PBEsol predicts that ordered SnSe0.8Te0.2 in C2/m has an energy of formation of -0.4 eV per atom.
SevenNet-l3i5 (machine-learned potential) predicts that LaZn2 in Imma has an energy of formation of -0.4 eV per atom. In the lab, it shows a formation enthalpy of -101.1 kJ/mol (powder, 298 K, solution calorimetry in liquid tin).
PBE predicts that GdNiGa2 in Cmmm has an energy of formation of -0.6 eV per atom.
WC predicts that Zr2N2O in P21/m (initial symmetry P-1) (remark: doubtful: it includes the strain energy of another functional's geometry) has an energy of formation of -2.4 eV per atom.